{"compound": "RbCrVO3F3", "space_group": "No. 62", "method": "r²SCAN+U", "volume [Å³ per atom]": 13.8}
{"compound": "MoSi12As6", "space_group": "No. 148", "method": "r2SCAN meta-GGA", "bulk modulus [GPa]": 54}
{"compound": "SmAcBe2O5", "space_group": "No. 9", "method": "r2SCAN meta-GGA", "bulk modulus [GPa]": 140}
{"compound": "TlHf3S6", "space_group": "No. 164", "method": "r2SCAN meta-GGA", "phonon-limited resistivity at 300 K along the best direction [μΩ cm]": 104.07}
{"compound": "Ba4ZnGaN4", "space_group": "No. 65", "method": "optB86b-vdW", "volume [Å³ per atom]": 22.0}
{"compound": "Ni14GaAs", "space_group": "P4/mmm", "method": "r2SCAN meta-GGA", "remark": "the magnetic order is undecided", "net magnetic moment [μB per atom]": 0.50}
{"compound": "Ca3Mo2O7", "space_group": "No. 9", "method": "r²SCAN+U", "formation energy [eV per atom]": -2.74}
{"compound": "FeAl", "space_group": "No. 123", "expt.": "FeAl (Pm-3m): ordered moment = 0 μB (for Fe)", "method": "r2SCAN meta-GGA", "largest atomic moment [μB]": 2.46, "magnetisation [T]": 0.00, "size of the spin polarisation at Fermi level [%]": 0.00, "lead of parallel spins over the best other order [meV per magnetic atom]": -111}